{"compound": "Mn3IrCu2Al3", "space_group": "P-62m", "system": "12 GPa", "method": "LDA", "magnetic moment [μB per atom]": 1.0}
{"compound": "FePd2", "space_group": "Pnma", "method": "OFR2", "density of states within about 0.4 eV of the Fermi level [states/eV per atom]": 0.781, "spin polarisation near the Fermi level [%]": -57.95, "largest spin moment on one atom [μB]": 3.191}
{"compound": "CdSnZn2Te4", "space_group": "C2", "method": "HSE06", "calculated band gap [eV]": 0.9}
{"compound": "BaLaRu2O6", "space_group": "P4/mmm", "system": "on the lattice of BaLaFe2O6", "method": "LDA", "density of states within about 0.2 eV of the Fermi level [states/eV per atom]": 0.800}
{"compound": "Y2Ni6AlTl3", "space_group": "C2/m", "system": "biaxially strained by +1% in the (100) plane", "method": "GGA-PBEsol", "calculated band gap [eV]": 0.0}
{"compound": "C9H7N3", "space_group": "P-1", "method": "r2SCAN+D3(BJ)", "volume [Å³ per atom]": 10, "measured": "volume = 10.68 Å³/atom (100 K, diffraction)"}
{"compound": "Bi6Se4S2Te3", "space_group": "P-1", "method": "HSE06+D3", "volume [Å³ per atom]": 30}
{"compound": "CsCl-type CoSi", "space_group": "Pm-3m", "system": "no spin", "method": "RPA@PBEsol", "remark": "doubtful: it includes the strain energy of another functional's geometry", "energy relative to the ferromagnetic start [meV per Co atom]": 28.11}
{"compound": "SnS2O8", "space_group": "C2/m", "system": "2 GPa", "method": "r2SCAN+rVV10", "calculated smallest direct gap [eV]": 3.641}
{"compound": "WC-type MoN", "space_group": "P-6m2", "method": "SevenNet-l3i5 (machine-learned potential)", "elastic constant C44 [GPa]": 82.04, "Poisson's ratio (Hill average)": 0.365, "longitudinal speed of sound in a polycrystal [km/s]": 7.471, "transverse speed of sound in a polycrystal [km/s]": 3.449, "elastic Debye temperature [K]": 531.8}
{"compound": "MnRuNi2Al4", "space_group": "P4/mmm", "method": "GGA-PBEsol", "density of states within about 0.2 eV of the Fermi level [states/eV per atom]": 0.521, "spin polarisation near the Fermi level [%]": -32.56, "shear modulus (Hill average) [GPa]": 74.00, "Young's modulus (Hill average) [GPa]": 194.3, "elastic constant C11 [GPa]": 318.4, "elastic constant C12 [GPa]": 71.46}
{"compound": "Cu2BiBSe4", "space_group": "Ama2", "method": "PET-OMat-S (machine-learned potential)", "formation energy [eV per atom]": -0.1}
{"compound": "CsAlSe2O8", "space_group": "P-3m1", "system": "8 GPa", "method": "GGA-PBEsol", "volume [Å³ per atom]": 14}
{"compound": "C5Br8F4N2O", "space_group": "C2/c", "method": "r2SCAN+rVV10", "volume [Å³ per atom]": 20}
{"compound": "FeIn2SnO6", "space_group": "R-3", "system": "magnetic moments reversed on every other (10-11) plane", "method": "HISS", "magnetic moment [μB per atom]": 0.0}
{"compound": "CeIrCoSi2", "space_group": "F222", "method": "MACE-MPA-0 (machine-learned potential)", "shear modulus (Hill average) [GPa]": 76.83, "Young's modulus (Hill average) [GPa]": 195.6, "highest zone-centre vibration of the computed cell [cm⁻¹]": 383.7, "energy relative to the I-4m2 order [meV/atom]": -12.05, "Poisson's ratio (Hill average)": 0.273, "longitudinal speed of sound in a polycrystal [km/s]": 5.179}